Calculated properties

formula & symmetry & system & method & remark & result & observed \\
\hline
rhombohedral MgCdPt2O6 & R3, rhombohedral & - & vdW-DF3-opt1 & - & m_e* 1.44 m_e & - \\
tetragonal Mg3Y4Al & P4/mmm, tetragonal & - & optB86b-vdW & - & electronic density of states near the Fermi level (within about 0.2 eV) 0.968 states/eV per atom & - \\
tetragonal Ti3TaIn2 & P4/mmm, tetragonal & under 7.5 GPa pressure & SCAN+rVV10 & - & mean atomic volume 17 A^3/atom & - \\
hexagonal beta-CuCNS & - & -1% isotropic strain within the (10-10) plane & LDA & - & calculated minimum direct band gap 2.060 eV & CuCNS (rhombohedral beta-CuCNS, R3m): smallest direct gap = 3.84 eV (film, UV-vis absorption) \\
ZnZrPbO5 & P-1 & - & PBEsol & - & mean atomic volume 13 A^3/atom & - \\
orthorhombic Sr2CdO3 & Immm, orthorhombic & - & PBEsol & - & lowest Γ-point phonon frequency excluding acoustic modes (imaginary reported as negative) -143.8 cm-1 & - \\
tetragonal Ti4C & I41/amd, tetragonal & - & AM05 & - & electronic density of states near the Fermi level (within about 0.2 eV) 1.163 states/eV per atom & - \\
CH2N4 & P1 & at 6 GPa & LDA & - & lowest Γ-point phonon frequency excluding acoustic modes (imaginary reported as negative) 156.2 cm-1 & - \\
rhombohedral In4GaP4Sb & R3m, rhombohedral & - & HSE06 & - & calculated band gap E_g 0.0 eV & - \\
SrSb2SnO6 & R3 & +1.5% uniaxial strain along [0001] & GW (G0W0 from r²SCAN) & - & calculated band gap E_g 4.7 eV & - \\
2H β-gallium(II) selenide & - & under 1 GPa pressure & r²SCAN+D3(BJ) & doubtful: the differences between the cells may be largely numerical noise or rounding; without LO-TO splitting & top zone-centre optical mode 315 cm-1 & GaSe (hexagonal layered (beta), P63/mmc) at ambient pressure: highest zone-centre phonon = 306.4 cm⁻¹ (single crystal, Raman scattering) \\
cubic KNaSrSn & F-43m, cubic & - & PBEsol & - & compression modulus 20 GPa & - \\